1. Mo2SSe2Te (space group Pmn21), neutral Te vacancy, 24-atom cell: HSE06 calculated largest eigenvalue gap in the neighborhood of the Fermi level 0.514 eV, calculated occupied-unoccupied gap 0.514 eV
2. tetragonal RbMoPO5Cl (space group P4/nmm, #129): PBEsol+SOC largest local magnetic moment (spin contribution) 0.829 μB, maximum absolute local orbital moment 0.043 μB [measured: ordered moment 0.53 μB (for Mo, 1.5 K, neutron powder diffraction)]
3. cubic Cr6InSi (space group Pm-3, #200): SCAN D(E) averaged from about 0.4 eV below to about 0.4 eV above E_F 0.670 states/eV per atom
4. LiNbIrAl (space group F-43m), (110) surface, 10.8 Å film: vdW-DF3-opt2 WF 3.9 eV
5. AlB2-type titanium diboride: PBEsol calculated energy band gap 0.0 eV [measured: band gap 0 eV (a metal, no gap)]
6. tetragonal Ti2CrGa2 (space group P4/mbm, #127): TM average volume per atom 15 A^3/atom
7. orthorhombic Sc3Pt2Al(100) surface (space group Immm, #71), 7.1 Å film: r²SCAN+SOC (remark: doubtful: it includes the strain energy of another functional's geometry) specific surface energy 1.5 J/m²
8. CaF2 (space group Fm-3m): PBEsol length of lattice vector a 5.426 Å [measured: a = 5.463 Å]
9. orthorhombic Sr3CaGe2O8 (space group Amm2, #38): HSE06 Ca2GeO4–Sr2GeO4 mixing energy (I4/mmm endmembers as reference) 8.449 meV/atom
10. cubic ZrIrPdAl (space group F-43m, #216): PET-OMat-S (machine-learned potential) (remark: without LO-TO splitting) highest phonon wavenumber at q = 0 (without LO–TO splitting) 245 1/cm
11. Ta2Nb3C2N3 (space group P3m1), P substituting for C (next to 6 Ta), 1 in 8: r²SCAN+SOC ΔE_sub 0.7 eV
12. cubic Ba2TiSnO6 (space group Fm-3m, #225), vanadium incorporated on the tin sublattice, 1 in 4: HSE06 calculated occupied-unoccupied gap 2.764 eV, M_tot per cell 1 μB, largest local magnetic moment (spin contribution) 0.948 μB
13. monoclinic Hf2TiInC (space group P2/m, #10), scandium incorporated on the hafnium sublattice (Sc_Hf), 1 in 12: PBEsol (remark: doubtful: it relaxed to a cell whose proportions differ from the given one's by over 8%) D(E) averaged from about 0.4 eV below to about 0.4 eV above E_F 0.632 states/eV per atom
14. tetragonal CuCr2Te4 (space group I41/amd, #141), iron incorporated on the copper sublattice (Fe_Cu), 1 in 4: LDA (remark: doubtful) D(E) averaged from about 0.4 eV below to about 0.4 eV above E_F 0.435 states/eV per atom, spin polarisation of the electronic states near the Fermi level 4.92 %, M_tot per cell 25.75 μB
15. hexagonal ScAu5 (space group P-62m, #189): PBEsol (remark: without LO-TO splitting) highest phonon wavenumber at q = 0 (without LO–TO splitting) 206 1/cm
16. orthorhombic Ta7Mo (space group Cmmm, #65): r²SCAN+SOC D(E) averaged from about 0.4 eV below to about 0.4 eV above E_F 1.168 states/eV per atom
17. cubic Co2GaGe(110) surface (space group Fm-3m, #225), 6.1 Å film: r2SCAN D(E) averaged from about 0.2 eV below to about 0.2 eV above E_F 0.549 states/eV per atom, spin polarisation of the electronic states near the Fermi level -4.11 %, largest local magnetic moment (spin contribution) 0.766 μB
18. orthorhombic Mo2As2P (space group Imm2, #44): PET-MAD-S 1.6 (machine-learned potential) B_0 136 GPa
19. tetragonal Sr4Ti2MoRuO12 (space group I4/mmm, #139): PBEsol average electron effective mass 0.58 m_0
20. orthorhombic Co3Ga2Ge2(100) surface (space group Immm, #71), 9.7 Å film: SG4 D(E) averaged from about 0.2 eV below to about 0.2 eV above E_F 0.753 states/eV per atom
21. Ir2Si (space group Pnma), Al substituting for Si, 1 in 8: r2SCAN length of lattice vector a 5.274 Å, b lattice parameter 3.994 Å, unit-cell parameter c 7.681 Å, average distance from the dopant site to its 7 nearest neighbors 2.527 Å, change in average atomic volume 0.255 %
22. orthorhombic MnGa6 (space group Cmcm, #63), neutral manganese vacancy (V_Mn), 28-atom cell: PBEsol D(E) averaged from about 0.4 eV below to about 0.4 eV above E_F 0.420 states/eV per atom, spin polarisation of the electronic states near the Fermi level -0.34 %
23. trigonal Y3Se2 (space group P-3m1, #164), chlorine incorporated on the selenium sublattice (Cl_Se), 1 in 14: PBEsol ΔE_sub 0.8 eV
24. wurtzite BeO (space group P63mc), Si substituting for O, 1 in 24: PBEsol M_tot per cell 1.999 μB, largest local magnetic moment (spin contribution) 0.512 μB